Calculations on HfSSe (space group P3m1, #156) (+1% (0001) biaxial strain) with GW (G0W0@PBE) yield a computed band gap of 1.47 eV. With DFT (PBE), we obtain for PdNiSi (space group P-62m, #189) (biaxially strained by +2% in the (11-20) plane, cell otherwise fixed) a density of states within about 0.2 eV of the Fermi level of 0.263 states/eV per atom, an energy relative to the unstrained cell of 12.11 meV/atom and a mean in-plane stress, positive in tension of 7.239 GPa. Calculations on AlYO3 (space group P3m1, #156) with HSE06@PBE yield a computed band gap of 4.62 eV. Calculations on MgAlCH (space group P4/mmm) (-0.75% uniaxial strain along [110]) with PBE+D3 yield a volume of 9.8 Å³ per atom. Calculations on Co2ZrWO8 (space group Amm2, #38) with DFT (PBEsol) (remark: not the ground state) yield a largest spin moment on one atom of 2.854 μB. With DFT (PBE), we obtain for CoAl (space group C2/m, #12) (non-spin-polarized) a density of states within about 0.2 eV of the Fermi level of 0.808 states/eV per atom and an energy relative to the ferromagnetic start of 4.57 meV per Co atom. With PET-OMat-S (machine-learned potential), we obtain for Sn3As4 (space group P-43m, #215) a shear modulus (Hill average) of 28.05 GPa, a Young's modulus (Hill average) of 67.27 GPa, an elastic constant C11 of 66.45 GPa, an elastic constant C12 of 22.72 GPa, an elastic constant C44 of 33.13 GPa and a Poisson's ratio (Hill average) of 0.199. Calculations on Co2NiSi6 (space group I4/mmm) (+2% uniaxial strain along [110]) with AM05 yield a density of states within about 0.2 eV of the Fermi level of 0.251 states/eV per atom. With DFT (PBE), we obtain for Al4As3PO16 (space group I-4, #82) (+1.5% uniaxial strain parallel to [001]) a mean transverse strain of -0.552 %. Calculations on a 2D form of BiScSTe2 (under an in-plane biaxial strain of +1%) with DFT (PBE) yield an energy relative to the unstrained cell of 1.215 meV/atom and a mean in-plane stress, positive in tension of 0.783 N/m. With rev-vdW-DF2, we obtain for Sn2Ge2SSe3 (space group Pm, #6) a formation energy of -0.39 eV per atom. Calculations on CuSnPbBr6 (space group P312, #149) (pressure: 8 GPa) with PET-OMAD-S (machine-learned potential) yield a volume of 24.8 Å³ per atom. Calculations on ZnO (space group F-43m) (-1.5% biaxial strain in the (110) plane) with Tersoff (force field) yield a volume of 11.7 Å³ per atom. Experimentally, unstrained ZnO (P63mc) has a volume of 11.80 Å³/atom (diffraction). With DFT (PBEsol), we obtain for Sn3C2Ge (space group P3m1) (-1.2% biaxial strain in the (0001) plane) (remark: doubtful) an energy relative to the unstrained cell of 3.681 meV/atom. Calculations on CsMgBi (space group P4/nmm, #129) with revTPSS yield a hole mass (harmonic mean over directions) of 0.405 m_e. With DFT (PBE), we obtain for In5PAs2Sb2 (space group R3m, #160) (biaxially strained by +2% in the (0001) plane, cell otherwise fixed) a mean distance to the nearest neighbour of 2.729 Å, a shortest distance from P to its first shell of neighbours of 2.595 Å and a longest distance from P to its first shell of neighbours of 2.733 Å.